Calculated properties

KRbBi<sub>2</sub>F<sub>8</sub> (P2/m, no. 10) by WC -> E<sub>f</sub> -2.77 eV per atom
TaSbSe<sub>5</sub> (I4mm, no. 107) by DFT-LDA -> E<sub>f</sub> 0.24 eV per atom
Ta<sub>2</sub>Be (I4/mcm, no. 140) by GGA-PBEsol -> E<sub>f</sub> -0.15 eV per atom
AgCuPdSn (F-43m) by GGA-PBEsol -> E<sub>f</sub> -0.16 eV per atom
Lu<sub>2</sub>GaInO<sub>6</sub> (P-6m2, no. 187) by DFT-LDA -> E<sub>f</sub> -2.98 eV per atom
CaPbZr2S6 (Pmm2) by PET-MAD-S 1.6 (machine-learned potential) -> E<sub>f</sub> -1.57 eV per atom
PtRhCo<sub>2</sub> (R-3m, no. 166) by SCAN (remark: doubtful: it includes the strain energy of another functional's geometry) -> E<sub>f</sub> -0.04 eV per atom
CoAl (C2/m, no. 12), spins ferromagnetic by GGA-PBE -> E<sub>f</sub> -0.35 eV per atom [expt.: CoAl (Pm-3m): formation enthalpy -110 kJ/mol, or -0.56 eV/atom (thermochemical measurement)]
Be<sub>3</sub>ZnO<sub>4</sub> (Amm2, no. 38) by r²SCAN (remark: doubtful: it includes the strain energy of another functional's geometry) -> E<sub>f</sub> -2.55 eV per atom
KCd<sub>4</sub>As<sub>3</sub> (R-3m, no. 166) by GGA-PBEsol -> E<sub>f</sub> -0.21 eV per atom
Mg<sub>2</sub>SnGeO<sub>6</sub> (R3, no. 146) by GGA-PBE -> E<sub>f</sub> -2.05 eV per atom
LaBiAl<sub>2</sub>O<sub>6</sub> (P4/mmm, no. 123) by SevenNet-0 (machine-learned potential) -> E<sub>f</sub> -2.69 eV per atom
Si<sub>4</sub>GeC<sub>3</sub> (P-43m, no. 215) by PET-MAD-S 1.6 (machine-learned potential) -> E<sub>f</sub> 0.16 eV per atom
ordered PtGe<sub>0.125</sub>Si<sub>0.875</sub> (Cm, no. 8) by GGA-PBEsol -> E<sub>f</sub> -0.71 eV per atom
Li4Rh2HgSi (R3m) by GGA-PBEsol (remark: doubtful: it includes the strain energy of another functional's geometry) -> E<sub>f</sub> -0.41 eV per atom
Ga2AlSbAs2 (Cm) by vdW-DF-cx -> E<sub>f</sub> -0.28 eV per atom